PET-MAD-S 1.6 (machine-learned potential) gives PbBeCTe (space group I2_12_12_1) a formation energy per atom of 0.56 eV per atom. GGA-PBEsol gives BaSrHf2O6 (space group R3m) (on the lattice of BaSrTi2O6) an effective mass of electrons of 0.41 mₑ. rev-vdW-DF2 predicts that a sheet of BiAs2SbSe3Te3 (remark: doubtful) has a CBM depth below vacuum of 4.75 eV. GGA-PBEsol predicts that Ti2SrCaO6 (space group Amm2) (-1% biaxial strain in the (001) plane) has a harmonic average of the effective mass of holes over crystal directions of 1.218 mₑ, a strain energy Es of 2.647 meV per atom and a mean in-plane normal stress in the tension-positive convention of -3.688 GPa. PET-OMAD-S (machine-learned potential) predicts that TiZrGe2 (space group P-6m2) (started as P-6m2) has a formation energy per atom of -0.68 eV per atom. GGA-PBE predicts that SiSn (space group P-6m2) has an average volume per atom of 27.8 Å³ per atom. PBE+D3(BJ) predicts that rhombohedral tungsten(IV) sulfide (-3.6% biaxial strain in the (0001) plane, other dimensions held) has a mean nearest-neighbour (NN) spacing of 2.385 Å, a minimum distance from W to its nearest neighbors of 2.384 Å and a maximum first-shell bond length around tungsten of 2.385 Å. WC predicts that PtNiSi (space group P63/mmc) (at 5 GPa) has a total density of states (TDOS) at EF of 0.516 states/eV per atom. rev-vdW-DF2 gives AlGa3B2N6 (space group Cm) an effective mass of electrons of 0.34 mₑ. HSE06@PBE gives GaInBi2O6 (space group P-6m2) a theoretical Eg^dir of 3.067 eV. RPBE gives NbTaLi2Se6 (space group R3) a harmonic average of the effective mass of holes over crystal directions of 0.578 mₑ. r²SCAN predicts that BiSbSe3 (space group Cm) (remark: doubtful: it includes the strain energy of another functional's geometry) has a formation energy per atom of -0.29 eV per atom. GGA-PBE gives Cu3AsSe4 (space group I-42m) (+1.5% uniaxial strain along [001]) an electronic DOS in a window of about ±0.2 eV centered on the Fermi energy of 0.355 states/eV per atom. PW91 predicts that AlCu4Co3 (space group P3m1) has a theoretical Eg of 0.00 eV. PBE+D3(BJ) predicts that Sn2SSe3 (space group P3m1) has a single-crystal elastic constant C33 of 31.31 GPa and a single-crystal elastic constant C44 of 10.97 GPa. PET-MAD-S 1.6 (machine-learned potential) predicts that KClF2 (space group R-3m) has an average volume per atom of 17.3 Å³ per atom. rev-vdW-DF2 predicts that h-boron nitride (space group P6_3/mmc) (-1.6% uniaxial strain along [1-100]) has a strain energy Es of 6.232 meV per atom and a uniaxial stress (tension positive) of -13.77 GPa. GGA-PBE gives Zn4GeSiO8 (space group I-4) a formation energy per atom of -1.76 eV per atom. GGA-PBE gives TiZrSrBaO6 (space group Pmm2) (-0.75% uniaxial strain along [001]) a maximum first-shell bond length around barium of 3.014 Å and a mean lateral strain ε_lat of 0.158 %. r²SCAN gives alpha-zirconium (+1.5% biaxial strain in the (10-10) plane) an electronic DOS in a window of about ±0.2 eV centered on the Fermi energy of 0.878 states/eV per atom and a mean in-plane normal stress in the tension-positive convention of 2.588 GPa. GGA-PBEsol gives TiSiC2 (space group R3m) (-1% biaxial strain in the (0001) plane) (remark: without LO-TO splitting) a highest phonon wavenumber at q = 0 (without LO–TO splitting) of 761 cm-1. GGA-PBEsol predicts that Bi2Na (space group Fd-3m) has an a of 9.296 Å, a crystal density of 7.291 g/cm³ and a mean nearest-neighbour (NN) spacing of 3.476 Å. GGA-PBEsol predicts that Hf3Si3N8 (space group C2) has a crystal density of 7.517 g/cm³, a mean nearest-neighbour (NN) spacing of 1.799 Å, an a of 9.247 Å, a cell parameter along the b axis of 7.339 Å, a unit-cell edge length c of 6.582 Å and a β angle of the conventional unit cell of 133.6 deg. r²SCAN gives fluorite-type CoSi2 (space group Fm-3m) (-1% biaxial strain in the (001) plane) a lowest zone-center optical phonon frequency (negative if imaginary) of 329.6 cm-1. MACE-MPA-0 (machine-learned potential) gives Mg6S3SeTe2 (space group Pmm2) a formation energy per atom of -1.19 eV per atom. WC gives Ti3CN2 (space group I4/mmm) a theoretical Eg of 0.00 eV. HSE predicts that CeY3O4 (space group Amm2) (at 15 GPa) has a maximum spin magnetic moment on a single atom of 0.591 Bohr magnetons. DFT-LDA predicts that SnSi3Ge4 (space group R3m) (-2.4% biaxial strain in the (10-10) plane) has an electronic DOS in a window of about ±0.2 eV centered on the Fermi energy of 0.079 states/eV per atom, a strain energy Es of 13.15 meV per atom and a mean in-plane normal stress in the tension-positive convention of -3.952 GPa. GGA-PBEsol gives Nb8As3P5 (space group Cm) (+2% biaxial strain in the (001) plane) a strain energy Es of 11.72 meV per atom and a mean in-plane normal stress in the tension-positive convention of 5.734 GPa. r²SCAN predicts that SnNi4Hf (space group F-43m) (+1% biaxial strain in the (001) plane) has an electronic DOS in a window of about ±0.2 eV centered on the Fermi energy of 0.826 states/eV per atom, a strain energy Es of 2.009 meV per atom and a mean in-plane normal stress in the tension-positive convention of 2.480 GPa. In experiments on Y (hcp, P63/mmc), the shear modulus is 25.8 GPa and the Young's modulus is 64.8 GPa. r²SCAN gives face-centered cubic yttrium an electronic DOS in a window of about ±0.2 eV centered on the Fermi energy of 1.687 states/eV per atom, a ⟨vF⟩ of 3.295 10⁵ m/s, a GH of 17.72 GPa, a VRH Young's modulus of 45.99 GPa, a single-crystal elastic constant C11 of 49.99 GPa and a single-crystal elastic constant C12 of 31.73 GPa. Experimentally, unstrained Si2N2O (Cmc21) has a volume of 11.82 Å³/atom (diffraction). GGA-PBEsol predicts that disilicon dinitride oxide (space group Cmc2_1) (+2.4% biaxial strain in the (010) plane) has an average volume per atom of 12.4 Å³ per atom.